Formula; Space group; Case; Theory; Remark; Result; experiment
lead iron osmium oxide Pb₂FeOsO₆; I4mm; -; HSE06; -; magnetic moment 0.20 μ_B/atom; -
Al₂Si₂O₇; P2₁/c; temperature: 300; r2SCAN; -; "r2SCAN Boltzmann-transport lattice thermal conductivity κ_l along the best-conducting direction at room temperature 21.31 W m⁻¹ K⁻¹; isotopically pure average lattice thermal conductivity at room temperature (r2SCAN, BTE) 19.02 W m⁻¹ K⁻¹; τ_4ph⁻¹/τ_tot⁻¹ for heat-carrying modes (r2SCAN-BTE, T = 300 K) 7.1 %; cutoff MFP giving half of the total lattice thermal conductivity at room temperature by the BTE with the r2SCAN meta-GGA 110.5 nm; r2SCAN phonon thermal conductivity in the a direction at room temperature from Boltzmann transport theory 19.36 W m⁻¹ K⁻¹; κ_lat,b (300 K, BTE, r2SCAN) 18.83 W m⁻¹ K⁻¹"; -
YFeO3; P63cm; -; r²SCAN+U; -; formation energy per atom -2.85 eV atom⁻¹; -
cadmium telluride CdTe; P6₄22; -; derived from AMSET without the carriers' screening of phonons (r²SCAN's bands fitted to HSE06's, with spin-orbit coupling), and from the phonons' Boltzmann equation (r²SCAN+rVV10); -; p-type zT_max at 600 K with κ_lat extrapolated from 300 K 0.69; -
potassium molybdenum fluoride KMoF₇; R3; -; r²SCAN+rVV10; -; magnetic moment 0.00 μ_B/atom; -
MgHg2Se3; Cmc21; -; r2SCAN; -; high-frequency dielectric constant ε_∞ (r2SCAN) 7.67; -
Ag4ZnP12; P21; temperature: 300; Boltzmann equation in PET-MAD, on a structure that the potential relaxed and DFT didn't; -; "mean LTC at room temperature (phonon Boltzmann equation, machine-learned force field) 0.52 W m⁻¹ K⁻¹; lattice thermal conductivity (LTC) along the highest-LTC direction, MLFF-based BTE, 300 K 0.67 W m⁻¹ K⁻¹; κ_L along the lowest-κ direction at room temperature (MLIP, BTE) 0.29 W m⁻¹ K⁻¹; lattice thermal conductivity anisotropy ratio κ_max/κ_min at room temperature (BTE, machine-learned potential) 2.32; average lattice thermal conductivity without isotope scattering at room temperature from the Boltzmann transport equation with a machine-learned interatomic potential 0.52 W m⁻¹ K⁻¹; average phonon broadening relative to mode frequency at room temperature from the BTE with a machine-learning force field 3.50 %"; -
AgZn4Pd2AuO8; Pmmm; -; HSE06; -; magnetic moment 0.00 μ_B/atom; -
(111)-oriented L12 Ni₃Pt surface; -; -; r2SCAN; -; surface energy per unit area 1.86 J/m^2; -
Li₂GeS₃; Imm2; -; r²SCAN+rVV10; -; "density 2.55 g/cc; energy above the convex hull of competing phases 15 meV/atom; cohesion energy 3.77 eV atom⁻¹"; -
(010)-oriented wurtz-stannite Cu₂MgSiSe₄ surface; -; -; r2SCAN; -; surface energy per unit area 0.21 J/m^2; -
Zr₂Nb₃Co₄CuSn₅; I4̄m2; temperature: 300; Boltzmann equation in PET-MAD, on a structure that the potential relaxed and DFT didn't; -; "mean LTC at room temperature (phonon Boltzmann equation, machine-learned force field) 11.88 W m⁻¹ K⁻¹; lattice thermal conductivity (LTC) along the highest-LTC direction, MLFF-based BTE, 300 K 14.36 W m⁻¹ K⁻¹; κ_L along the lowest-κ direction at room temperature (MLIP, BTE) 6.91 W m⁻¹ K⁻¹; lattice thermal conductivity anisotropy ratio κ_max/κ_min at room temperature (BTE, machine-learned potential) 2.08; average lattice thermal conductivity without isotope scattering at room temperature from the Boltzmann transport equation with a machine-learned interatomic potential 12.18 W m⁻¹ K⁻¹; average phonon broadening relative to mode frequency at room temperature from the BTE with a machine-learning force field 0.66 %"; -
Ba₃InAsP₂; Cmce; -; r2SCAN; -; magnetic moment 0.00 μ_B/atom; -
La2ZnO4; Pnma; -; r2SCAN; -; cell volume per atom 17.2 A^3/atom; -
CsNaFe4As4; P4/mmm; -; r2SCAN; -; magnetic moment 0.00 μ_B/atom; -
(110)-oriented AgAlSi₂As₂P₂ surface; P4̄; -; r2SCAN; may be polar; surface energy per unit area 0.78 J/m^2; -
tantalum boride Ta₁₆B₁₅; C2; -; r2SCAN; -; cell volume per atom 11.6 A^3/atom; -
Mn₃Sb₂S₆; Cmc2₁; -; r²SCAN+rVV10, with PBEsol+U's ε∞; -; static dielectric constant ε_0 73.6; -
thallium yttrium telluride TlYTe₄; P4/nbm; (001)-oriented surface; r²SCAN+rVV10; may be polar; surface energy per unit area 0.45 J/m^2; -
Cs₅TlSc₂(BO₃)₄; P3̄m1; -; r2SCAN; -; formation energy per atom -2.48 eV atom⁻¹; -
calcium indium nitride CaIn₂N₂; R3̄m; temperature: 300, grain: 20; Boltzmann equation in PET-MAD, on a structure that the potential relaxed and DFT didn't; -; "fractional contribution of the wave-like channel to κ_ph at room temperature from the BTE using a machine-learning potential (MLP) 1.00 %; 4ph share of the total scattering rate of heat-carrying phonons at room temperature (phonon BTE with an ML potential) 4.0 %; phonon mean free path at 50% cumulative lattice thermal conductivity at room temperature (BTE, machine-learning potential) 39.0 nm; κ_lat (a axis, 300 K, MLIP-BTE) 13.51 W m⁻¹ K⁻¹; κ_L along b at room temperature (BTE, MLIP) 13.51 W m⁻¹ K⁻¹; κ_L along c at room temperature (MLIP-BTE) 9.86 W m⁻¹ K⁻¹"; -
LaY₃Rh₃PtSbTe₃; R3m; -; r²SCAN+rVV10; -; magnetic moment 0.00 μ_B/atom; -
baddeleyite-type NbON; -; -; DD-RSH-CAM with spin-orbit coupling; -; calculated band gap E_g 2.82 eV; NbON (P21/c): band gap = 2.1 eV (film)
Ba-Rh-Cd compound Ba₂RhCd; P2₁/m; -; r2SCAN; -; cell volume per atom 34.3 A^3/atom; -
TlNbSe3; P21/c; temperature: 600, bands: hse06, carriers: electrons, doping: 19; r²SCAN's bands fitted to HSE06's (with spin-orbit coupling); -; HSE06+SOC band gap of the bands used 0.66 eV; -
CuAuIn2Te4; I-4; temperature: 300, mass of: Au, mass: 107.9; Boltzmann equation in PET-MAD, on a structure that the potential relaxed and DFT didn't, with Au's mass set to 107.9; -; average fractional linewidth Γ/ω at room temperature from the ML-potential phonon BTE with a fictitious mass for one atomic species 15.27 %; -
Th-Rh-Zn compound ThRh₂Zn; P4/mmm; -; PBEsol; -; incompressibility 158 GPa; -
Cu16O7; I-43m; -; r2SCAN; -; incompressibility 127 GPa; -
Ir-Al compound IrAl₄; Cmmm; -; r2SCAN; -; "√⟨v_F²⟩ 7.31 10⁵ m/s; a-axis plasma frequency 5.97 eV; plasma energy along the b direction 2.79 eV; c-axis plasma frequency 4.06 eV"; -
CaY₃Te₃I₂; R3m; -; r²SCAN+rVV10; -; reflectivity difference ΔR between polarisations at λ = 555 nm 28 points; -
MgCdS2; Pmc21; -; HSE06; -; magnetic moment 0.00 μ_B/atom; -
(0001)-oriented Ni₅O₄S surface; P6₃/mmc; -; r2SCAN; -; valence band maximum below the vacuum level 6.18 eV; -